Simulation summary

When B20 CoSi (space group P213) is calculated with DFT-r2SCAN, the longitudinal speed of sound in a polycrystal is 7.885 km/s, the transverse speed of sound in a polycrystal is 4.388 km/s and the elastic Debye temperature is 661.7 K. In experiments on it, the Debye temperature is 625 K (single crystal, from elastic constants, from measured low-temperature elastic constants).